Computed values

Q: What does PBE give for C2GaV5 (I4/mcm)?
A: The a is 5.787 Å and the c-axis length is 10.64 Å.

Q: What does GW (G0W0@PBE) give for rock-salt AgBr (Fm-3m) (at 2 GPa)?
A: The calculated band gap Eg is 1.8 eV.
As measured, AgBr (Fm-3m) at ambient pressure has a band gap of 2.5 eV (powder, UV-vis diffuse reflectance).